Simulation summary

GGA-PBEsol run on CdZn2S3 (P3m1, No. 156), at p = 1.5 GPa finished: calculated minimum direct band gap = 1.470 eV
DD-RSH-CAM run on CdCN2 (I-42d) finished: calculated minimum direct band gap = 5.533 eV
GGA-PBEsol run on CdGa4Sb4Te (R3m, No. 160), with the lattice vectors of CdGa4Sb4Se finished: calculated minimum direct band gap = 0.167 eV; vs measured: unstrained CdGa4Sb4Te (alloy, F-43m): band gap 0.8 eV (300 K, handbook value)
GGA-PBEsol run on Cs3Rb2CuSb2 (R-3m), +4.5% shear strain between [0001] and [11-20] finished: calculated minimum direct band gap = 1.338 eV
HSE run on ordered In0.2Al0.8N (I-4m2, No. 119) finished: calculated minimum direct band gap = 3.487 eV, Hill-averaged shear modulus G_H = 107.4 GPa, Young's modulus E in the Hill approximation = 272.6 GPa, elastic stiffness coefficient c11 = 380.7 GPa, elastic stiffness coefficient c12 = 54.53 GPa, elastic stiffness coefficient c13 = 157.7 GPa; vs measured: In0.2Al0.8N (alloy, P63mc): band gap 4.24 eV (film, along c, 300 K, spectroscopic ellipsometry)
mBJ run on ordered Ga0.8Al0.2Sb (I-4, No. 82) finished: calculated minimum direct band gap = 1.045 eV; vs measured: Ga0.8Al0.2Sb (alloy, F-43m): band gap 0.94 eV (300 K, cast ingot, p-type 8.6e17 to 2.8e18 cm-3, optical)
rev-vdW-DF2 run on HfZrPtSe6 (P3m1, No. 156), +0.5% biaxial strain parallel to (0001) (remark: doubtful: the gap is so narrow that the bands may be crossed or inverted) finished: calculated minimum direct band gap = 0.806 eV
HSE run on monoclinic tungsten(VI) oxide (P21/c, No. 14), [010] axis strained uniaxially by +2% (remark: doubtful: the cells may differ in a second way, such as a distortion that only some of them made, so their differences needn't come from the stated change) finished: calculated minimum direct band gap = 2.663 eV; vs measured: unstrained WO3 (P21/c): smallest direct gap 3.5 eV (direct optical gap, photoelectrochemical)
BEEF-vdW run on Pb4Se3Te (R3m) finished: calculated minimum direct band gap = 1.254 eV
DD-RSH-CAM run on BeCdGeS3O (P1), +2% biaxial strain in the (010) plane, other dimensions held finished: calculated minimum direct band gap = 3.543 eV
HSE06+D3(BJ) run on ZrTiSnS6 (P3m1, No. 156), +2% [11-20] uniaxial strain, lateral dimensions fixed finished: calculated minimum direct band gap = 1.120 eV, strain energy per atom = 3.798 meV/atom, σ (uniaxial, tension positive) = 2.904 GPa
LDA run on Sn2Ge3SeTe4 (R3m) finished: calculated minimum direct band gap = 0.617 eV
PBE0 run on wurtzite InN (P63mc), -2.4% uniaxial strain along [11-20], other dimensions held finished: calculated minimum direct band gap = 1.391 eV, strain energy per atom = 7.111 meV/atom, σ (uniaxial, tension positive) = -5.888 GPa; vs measured: unstrained InN (P63mc): band gap 0.7 eV (photoluminescence)
LC-ωPBE run on barium cyanamide (R-3m, No. 166), -1% biaxial strain parallel to (0001) finished: calculated minimum direct band gap = 10.29 eV
HSE run on Be3ZnSe4 (P-43m), at 5 GPa finished: calculated minimum direct band gap = 3.433 eV
HSEsol run on rubidium hydrogen sulfide (P21/m, No. 11), with the lattice vectors of CsHS finished: calculated minimum direct band gap = 3.857 eV
r2SCAN+D3(BJ) run on NbS2F2 (P-1, No. 2), at p = 2 GPa finished: calculated minimum direct band gap = 1.840 eV
HSE run on RbKSe5 (Cm, No. 8) finished: calculated minimum direct band gap = 1.637 eV
evGW0@PBEsol run on CaPbF6 (Fm-3m), at 4 GPa finished: calculated minimum direct band gap = 8.170 eV
HSE run on CdB2GeO6 (R-3, No. 148) finished: calculated minimum direct band gap = 5.762 eV
HSE run on ScSnIO6 (P312, No. 149), -1.2% biaxial strain parallel to (0001) finished: calculated minimum direct band gap = 2.263 eV
HSE run on ordered Mg0.25Hg0.75S (I-42m, No. 121) finished: calculated minimum direct band gap = 1.337 eV
B3PW91 run on RbMgInBr6 (P312, No. 149), with the lattice vectors of RbCdInBr6 finished: calculated minimum direct band gap = 4.283 eV
r²SCAN run on rhombohedral BiAlO3 finished: calculated minimum direct band gap = 3.474 eV